Calculated properties

Compound	Space group	System	Functional	Remark	Result	experiment
intermetallic Au2Cu2SnIn	I4mm	-	DFT-PBEsol	-	cell volume per atom 17.5 Å³/atom	-
cubic Pt3Al	-	under uniaxial strain of -2.25% in the [111] direction, other dimensions fixed	MACE-MPA-0 (machine-learned potential)	-	ΔE vs. the undeformed cell 9.949 meV atom⁻¹; stress along the uniaxial loading direction (positive for tension) -9.718 GPa	-
TiNbNi2Zn2	P-3m1	+2% uniaxial strain along [1-100]	DFT-r2SCAN	-	cell volume per atom 13.5 Å³/atom	-
Mg4Sn3GeN8	P1	-	DD-PBE0	-	calculated band gap 2.92 eV	-
barium strontium calcium selenide (BaSr2CaSe4)	Cmmm	-	PET-OMat-S+D3(BJ) (machine-learned potential)	-	polycrystalline transverse sound velocity 2.462 km/s; θD from the mean sound velocity 261.0 K	-
intermetallic Ti4Co3Cu	Pmmm	under +1.5% shear between [100] and [010]	DFT-PBEsol	without LO-TO splitting	maximum zone-center phonon frequency (no LO-TO splitting) 305 cm^-1	-
KBa2AsO5	Immm	-	revPBE0	-	calculated band gap 4.57 eV	-
yttrium niobium oxide (YNbO4)	C2/m	-	DD-PBE0	-	calculated band gap 5.64 eV	YNbO4 (C2/c): band gap 4.1 eV
LaF2I	R-3m	-	HSE06+D3	-	lowest Γ-point phonon frequency excluding acoustic modes (imaginary reported as negative) 38.01 cm^-1	-
intermetallic Ta3Cr2	R-3m	-	DFT-HSE06	-	compression modulus 224 GPa	-
SrAu2SiS3Se	P1	-	DFT-PBEsol	-	compression modulus 31 GPa	-
intermetallic Ca4Pd4MgZn	C2/m	-	DFT-PBEsol	without LO-TO splitting	maximum zone-center phonon frequency (no LO-TO splitting) 299 cm^-1	-
LaTaO4	I41/a	+1.2% biaxial strain in the (001) plane	PET-OMat-S (machine-learned potential)	without LO-TO splitting	maximum zone-center phonon frequency (no LO-TO splitting) 792 cm^-1	unstrained LaTaO4 (P21/c): highest zone-centre phonon 832 cm⁻¹ (polycrystal, 97.5% dense, infrared reflectivity fit)
Cd2SnS2Se	P3m1	-	DFT-PBEsol	-	D_calc 6.190 g/cc; mean nearest-neighbour (NN) spacing 2.756 Å; lattice constant a 3.950 Å; c 9.663 Å; mean Cd-site bond distance (CN = 6) 2.750 Å	-
In6N2P3As	P3m1	-	MACE-MPA-0 (machine-learned potential)	-	lowest Γ-point phonon frequency excluding acoustic modes (imaginary reported as negative) 27.60 cm^-1	-
In3GaTeSe2S	Cm	-	SevenNet-0+D3(BJ) (machine-learned potential)	-	compression modulus 29 GPa	-
Ga4In2N2SbAs3	P1	-	PET-OMAD-S (machine-learned potential)	-	polycrystalline transverse sound velocity 2.570 km/s; θD from the mean sound velocity 310.8 K	-
magnesium cadmium zinc telluride (MgCdZn5Te7)	R3m	-	DD-PBE0	-	calculated band gap 1.75 eV	-
As2SSe2	R-3m	-	rVV10	doubtful: the gap is so narrow that the bands may be inverted	hole conductivity effective mass (directional harmonic mean) 0.201 m₀	-
intermetallic ZrGa2Al	I-4m2	-	HSE03+SOC	-	calculated band gap 0.00 eV	-
sodium scandium hydride (NaScH4)	Cmcm	-	DFT-PBEsol	-	E_f -0.20 eV/atom	-
Cu2In	R3m	on the lattice of Ag2In	DFT-r2SCAN	-	density of states within about 0.2 eV of the Fermi energy 0.363 states/eV per atom; ħω_p (directional average) 7.801 eV; Drude plasma frequency for light polarized in the basal plane 7.941 eV; c-axis unscreened plasma energy 7.512 eV; orientation-averaged ρλ product 9.467 10⁻¹⁶ Ω m²; basal-plane resistivity scaling figure of merit (ρ0λ) 9.095 10⁻¹⁶ Ω m²	-
intermetallic HfIr2	Cmmm	-	DFT-r2SCAN	-	cell volume per atom 16.0 Å³/atom	-
SrSnP	P4/nmm	-	DFT-r2SCAN	-	density of states within about 0.2 eV of the Fermi energy 0.263 states/eV per atom; ħω_p (directional average) 4.109 eV; Drude plasma frequency for light polarized in the basal plane 4.869 eV; c-axis unscreened plasma energy 1.801 eV; orientation-averaged ρλ product 26.52 10⁻¹⁶ Ω m²; basal-plane resistivity scaling figure of merit (ρ0λ) 19.73 10⁻¹⁶ Ω m²	-